Calculated properties

With r2SCAN meta-GGA, we obtain for scheelite calcium tungstate a lattice thermal conductivity in its best direction at 300 K by the Boltzmann equation in r2SCAN of 2.93 W/(m K).

Calculations on MgNi3Si2 (space group Imm2) with r2SCAN meta-GGA yield a resistivity at 300 K of a square wire 8 nm wide in r2SCAN of 44.9 μΩ cm.

With DD-RSH-CAM with spin-orbit coupling, we obtain for KYBeF6 (space group P21/m) a calculated excess of the least direct gap over the band gap by DD-RSH-CAM of 0.06 eV.

With r2SCAN meta-GGA, we obtain for Ti2Ir6B (space group Fm-3m) a volume of 13.7 Å³ per atom.

Calculations on LaB2O4Cl (space group P-1) with HSE06 hybrid DFT yield a calculated least direct gap of 6.69 eV and a calculated band gap with spin-orbit coupling of 6.69 eV.

With r2SCAN meta-GGA, we obtain for Ti2MoPb (space group P4/mmm) a bulk modulus of 138 GPa.

With Meep, on r2SCAN, we obtain for NaCaBi2 (space group P4/mmm) a wire-grid extinction ratio at 365 nm of 16.1 dB and a wire-grid transmittance at 365 nm of 65 %.

Calculations on Mg2MnWO6 (space group R3) with r2SCAN+U with independent particles and r2SCAN+U's gap yield a spread of the onset of absorption between polarisations of 0.08 eV, an electronic permittivity by independent particles of 4.60 and an absorption coefficient at 589 nm of 0.00 per μm.

Calculations on CeRuC2 (space group Amm2) with r2SCAN meta-GGA yield a net magnetic moment of 0.00 μB per atom.

Calculations on 2H-tantalum ditelluride with rev-vdW-DF2 yield a volume of 27.0 Å³ per atom. As measured, TaTe2 (C2/m) has a volume of 26.32 Å³/atom (diffraction).

With r2SCAN meta-GGA, we obtain for Ga2SiS (space group I-42d) a shear modulus of 41 GPa and a Young's modulus of 102 GPa.

With phonons alone in r2SCAN, at 300 K, we obtain for ZrCu2Zn (space group Fm-3m) a mean free path of electrons at 300 K in r2SCAN, with any correction for spin-orbit coupling of 7.8 nm and a phonon-limited resistivity at 300 K in r2SCAN, with any correction for spin-orbit coupling of 20.60 μΩ cm.

Calculations on epsilon-Ag3Sn (space group Pmmn) with r2SCAN meta-GGA yield a bulk modulus of 90 GPa.

Calculations on Bi2In2S5 (space group P-3m1) with r2SCAN+rVV10 yield a transmittance of daylight through a film 10 nm thick of 32 %, a plasmonic quality −ε1/ε2 at 1550 nm of 0.00, a reflectance at 1550 nm of 53 % and a contrast of the reflectance between polarisations at 1550 nm of 1 points.

With HSE06 with spin-orbit coupling where it matters, averaged at 300 K, over all directions, we obtain for Sr2Zn2As3 (space group C2/m) a mean hole mass in HSE06 of 0.42 mₑ.

With r2SCAN meta-GGA, we obtain for Y6CdSi2 (space group Immm) a density of 4.87 g/cm³, an energy above competing phases of 12 meV/atom, a cohesive energy of 4.45 eV/atom and a states at Fermi level of 0.65 per eV per atom.

Calculations on CaRhAl (space group Pnma) (spin-orbit: if heavy) with r2SCAN meta-GGA yield a logarithmic mean energy of the phonons that couple in r2SCAN, with any correction for spin-orbit coupling of 13.9 meV, a London penetration depth without defects in r2SCAN, with any correction for spin-orbit coupling of 53 nm, a coherence length without defects in r2SCAN, with any correction for spin-orbit coupling of 3696 nm and a product of λ and the phonons' mean square energy of 130 meV².

With r2SCAN meta-GGA, we obtain for BaPd2Al5 (space group P4mm) a volume of 20.2 Å³ per atom.

Calculations on Li2Cu3 (space group P-1) with r2SCAN meta-GGA yield a formation energy of -0.02 eV per atom.

Calculations on ZrTa2C2 (space group R-3m) with r2SCAN meta-GGA yield a formation energy of -0.82 eV per atom.

With r2SCAN+rVV10, we obtain for Ti2Ge (space group P-62m) a resistivity times mean free path of 21.0 10⁻¹⁶ Ω m², a resistivity times mean free path, along the best axis of 9.2 10⁻¹⁶ Ω m², a resistivity times mean free path, along the worst axis of 58.5 10⁻¹⁶ Ω m² and a spin polarisation of the current, negative for the minority spin of 0.00 %.

With r2SCAN+U, we obtain for Zn2Ni3O8 (space group C2/m) a share of the heat-carrying phonons' scattering that is by four-phonon collisions at 300 K by the Boltzmann equation in r2SCAN+U of 6.1 %.

Calculations on Sc6Al2O (space group Fm-3m) with r2SCAN meta-GGA yield a density of 3.28 g/cm³, an energy above competing phases of 40 meV/atom, a cohesive energy of 4.76 eV/atom and a states at Fermi level of 0.82 per eV per atom.

With r2SCAN+rVV10, we obtain for Au2InTe3 (space group Cc) a net magnetic moment of 0.00 μB per atom.